Simulation summary

At the LDA level, ordered Cd0.5Zn0.5O [Cmmm] shows a formation energy of -1.3 eV per atom.
At the PBEsol level, NiFe [P-6m2] shows a lattice constant a of 2.472 Å, a lattice constant c of 4.057 Å, a density of 8.858 g/cm³, a mean distance to the nearest neighbour of 2.472 Å and a shortest distance between two atoms of 2.472 Å. When NiFe (tetrataenite, P4/mmm) is measured, the density is 8.275 g/cm³ (calculated from cell).
According to PBE, a neutral Os vacancy in FeSi-type OsSi [P213] (32-atom cell, Os-rich) has a formation energy of 0.7 eV.
At the r2SCAN level, a neutral oxygen vacancy (V_{O}) (next to 3 Al and 1 Cu) in ordered CuGa0.5Al0.5O2 [C2/m] (under +2.4% of biaxial strain in the (10-10) plane, 32-atom cell) shows a calculated widest gap near the Fermi level of 1.361 eV and a calculated gap between filled and empty levels of 1.361 eV. Measurements on undoped CuGa0.5Al0.5O2 (alloy, R-3m) find a band gap of 2.84 eV (optical absorption).
At the r2SCAN level, the (1 0 0) surface of BCT-ZnO (11.0 Å film) shows an ionization potential of 5.7 eV. Experiment gives ZnO (P63mc) an ionisation energy of 7.7 eV (hole-blocking layer, quoted as HOMO level).
At the HSEsol level, the (11-20) surface of Mg2CdZn2S5 [R3m] (3.9 Å film) shows a calculated smallest direct gap of 3.615 eV.
At the rSCAN level, a free-standing 2D crystal of Bi2Sb4Te9 shows an electron affinity of 4.4 eV.
At the MACE-MPA-0 (machine-learned potential) level, the (1 0 0) surface of SrSnP [P4/nmm] (10.8 Å film) shows a surface energy of 0.6 J/m².
According to HSE06@PBE, the (1 0 0) surface of ZrO2 [P4_2/nmc] (5.4 Å film) has an ionization potential of 5.9 eV.
According to r2SCAN, the (0 0 1) surface of Te [Pm-3m] (19.2 Å film) has a work function of 4.8 eV. Experimentally, Te (P3121) has a work function of 4.7 eV (polycrystal, preferred literature value).
At the BLYP level, the (0 0 1) surface of NaCl-type ScBi (5.9 Å film) shows a work function of 3.7 eV.
At the PBEsol+D3(BJ) level, a neutral interstitial hydrogen atom (H_{i}) in ordered BaI0.25Cl1.75 [Pm] (24-atom cell) (remark: doubtful: differences from other cells or methods may come from unequal k-meshes, smearings or other settings) shows a largest spin moment on one atom of 0.488 μB.
At the PBE level, the (11-20) surface of Ga2AlAs2Sb [P3m1] (8.4 Å film) shows a surface energy of 0.5 J/m².
At the r2SCAN level, the (1 0 0) surface of Y2AlSi2 [Immm] (12.2 Å film) shows a surface energy of 1.5 J/m².
At the PBEsol level, the (11-20) surface of Cs4CdAsP [R3m] (15.5 Å film) shows an ionization potential of 2.5 eV.
According to PBE+D3(BJ), an iodine atom occupying a selenium lattice site (I_{Se}) (site 2 of 3) in Hf2ZrSe6 [P-3m1] (1 in 24) has a substitution energy of 0.0 eV.